Computed values

## SbPSe4 [P-1]
rev-vdW-DF2 results
energy of formation: -0.08 eV/atom

## AuBa [Pnma]
r2SCAN results
remark: doubtful: it includes the strain energy of another functional's geometry
energy of formation: -0.79 eV/atom

## Sc2Ni3 [Cmce]
OFR2 results
energy of formation: -0.46 eV/atom

## Ti2W7 [P-3m1]
r2SCAN results
energy of formation: -0.07 eV/atom

## Ag4SbBi [F-43m]
SevenNet-l3i5 (machine-learned potential) results
energy of formation: 0.09 eV/atom

## SrBiCuS2Se [Cmcm]
PBEsol results
energy of formation: -0.91 eV/atom

## Ni5Zr [C2/m]
PET-OMat-S (machine-learned potential) results
energy of formation: -0.25 eV/atom
experiment: Ni5Zr (F-43m): formation enthalpy -210 kJ/mol

## Cu3Ag2 [I4/mmm]
r2SCAN results
energy of formation: 0.10 eV/atom

## InScCu2S4 [P2221]
PBEsol results
energy of formation: -0.84 eV/atom

## Zn3BeTe4 [P-4m2]
AM05 results
remark: doubtful: it includes the strain energy of another functional's geometry
energy of formation: -0.37 eV/atom

## C4H10Te [P1]
PET-OMat-S+D3(BJ) (machine-learned potential) results
energy of formation: -0.14 eV/atom

## Yb4P2O [I4/mmm]
r2SCAN results
energy of formation: -2.18 eV/atom

## Ag2HgSnSTe3 [Cc]
N12 results
energy of formation: -0.12 eV/atom

## Ir2MgO6 [Cmmm]
LAK results
remark: doubtful: it includes the strain energy of another functional's geometry
energy of formation: -1.42 eV/atom

## Mg3PbSe2Te2 [Fmm2]
PET-OMat-S (machine-learned potential) results
energy of formation: -0.85 eV/atom

## Hf2Ni4ZnGa [P-3m1]
PET-OMat-S (machine-learned potential) results
energy of formation: -0.52 eV/atom

## AlCoPt [Pnma]
r2SCAN results
remark: doubtful
energy of formation: -0.58 eV/atom

## RbLiCoSe2 [I-4m2]
SevenNet-0 (machine-learned potential) results
remark: not the ground state
energy of formation: -0.74 eV/atom

## Al4B2N4AsP [Cm]
r2SCAN results
energy of formation: -0.88 eV/atom

## Al2Hf5N3 [R-3m]
SOGGA results
remark: doubtful: it includes the strain energy of another functional's geometry
energy of formation: -1.36 eV/atom

## Mn2Co4AlGe [R-3m]
PET-OMat-S (machine-learned potential) results
energy of formation: -0.33 eV/atom

## ordered CuIn0.5Ga0.5Se2 [I-4]
HSE06 results
energy of formation: -0.52 eV/atom

## Cs3SF [Pm-3m]
SevenNet-l3i5 (machine-learned potential) results
energy of formation: -1.55 eV/atom

## Al3NiCoRu [P-3m1], P-3m1 ordering, 0% unlike pairs
r2SCAN results
energy of formation: -0.67 eV/atom